First-principles data

M-YTaO4 in C2/c, no. 15 by GW (G₀W₀@HSE06) => calculated Eg^dir 6.557 eV; vs observed: optical gap = 5.0 eV (single crystal, absorption edge from Tauc plots of polarized transmittance)
Lu2TeSeH2 in P-6m2, no. 187 by TASK => calculated Eg^dir 2.570 eV
cubic Na3SbSe4 by ωB97X => calculated Eg^dir 6.713 eV
Cd4SSeTe2 in R3m, no. 160 by r2SCAN0 => calculated Eg^dir 1.755 eV